Comparing methods with experiment: volume

### MnP-type CrP
| source | value | notes |
|---|---|---|
| LDA | 11.48 Å³/atom | calculated |
| PBE | 12.13 Å³/atom | calculated |
| PBEsol | 11.73 Å³/atom | calculated |
| measured | 12.47 Å³/atom | diffraction |

### trirutile CoSb2O6
| source | value | notes |
|---|---|---|
| PBE0 | 11.22 Å³/atom | calculated |
| HSE06 | 11.23 Å³/atom | calculated |
| r²SCAN | 11.26 Å³/atom | calculated |
| measured | 11.14 Å³/atom | diffraction |

### RbAg2SbS4 (P3221)
| source | value | notes |
|---|---|---|
| PBEsol | 25.92 Å³/atom | calculated |
| LDA | 24.86 Å³/atom | calculated |
| PBE | 27.72 Å³/atom | calculated |
| measured | 26.49 Å³/atom | diffraction |

### C3H6N4O3 (C2/c)
| source | value | notes |
|---|---|---|
| r2SCAN+rVV10 | 8.09 Å³/atom | calculated |
| measured | 8.67 Å³/atom | diffraction |

### C4H14F4N2O2V (P-1)
| source | value | notes |
|---|---|---|
| r2SCAN+rVV10 | 7.5 Å³/atom | calculated |
| measured | 8.00 Å³/atom | 125 K, diffraction |

### Zr5Rh2In4 (Pbam)
| source | value | notes |
|---|---|---|
| r²SCAN | 20.56 Å³/atom | calculated |
| measured | 20.23 Å³/atom | diffraction |

### K5AuAs2 (P63/mmc)
| source | value | notes |
|---|---|---|
| PBEsol | 33.52 Å³/atom | calculated |
| r²SCAN | 34.18 Å³/atom | calculated |
| PBE | 35.46 Å³/atom | calculated |
| measured | 34.15 Å³/atom | diffraction |

### C21H14O2Se (P1)
| source | value | notes |
|---|---|---|
| r2SCAN+rVV10 | 10.22 Å³/atom | calculated |
| measured | 10.96 Å³/atom | 293 K, diffraction |

### CsBe2(BO3)F2 (R32)
| source | value | notes |
|---|---|---|
| PBEsol | 13.55 Å³/atom | calculated |
| r²SCAN | 13.62 Å³/atom | calculated |
| HSE06 | 13.82 Å³/atom | calculated |
| measured | 13.58 Å³/atom | 293 K, diffraction |

### Er2CrS4 (Pca21)
| source | value | notes |
|---|---|---|
| r²SCAN | 20.75 Å³/atom | calculated |
| measured | 21.09 Å³/atom | diffraction |
| measured | 20.82 Å³/atom | 293 K, diffraction |

### LuBi2O4Cl (P4/mmm)
| source | value | notes |
|---|---|---|
| HSE06 | 16.44 Å³/atom | calculated |
| PBE | 16.99 Å³/atom | calculated |
| PBEsol | 16.05 Å³/atom | calculated |
| measured | 16.18 Å³/atom | diffraction |

### HoRu2Si2 (I4/mmm)
| source | value | notes |
|---|---|---|
| PBEsol | 16.26 Å³/atom | calculated |
| PET-OMat-S (machine-learned potential) | 16.6 Å³/atom | calculated |
| r²SCAN | 16.37 Å³/atom | calculated |
| measured | 16.37 Å³/atom | diffraction |

### C8H12O3 (P-1)
| source | value | notes |
|---|---|---|
| r2SCAN+rVV10 | 8.12 Å³/atom | calculated |
| measured | 9.09 Å³/atom | 295 K, diffraction |
| measured | 8.85 Å³/atom | 200 K, diffraction |

### RbAuBr4 (P21/c)
| source | value | notes |
|---|---|---|
| r²SCAN | 34.68 Å³/atom | calculated |
| PBEsol | 33.17 Å³/atom | calculated |
| HSE06 | 36.94 Å³/atom | calculated |
| measured | 33.87 Å³/atom | diffraction |

### SeCl4 (C2/c)
| source | value | notes |
|---|---|---|
| vdW-DF3-opt2 | 25.95 Å³/atom | calculated |
| r²SCAN | 28.78 Å³/atom | calculated |
| PBEsol | 30.07 Å³/atom | calculated |
| measured | 27.18 Å³/atom | diffraction |

### C6H4N2O5 (P212121)
| source | value | notes |
|---|---|---|
| r2SCAN+rVV10 | 9.85 Å³/atom | calculated |
| measured | 10.62 Å³/atom | 293 K, diffraction |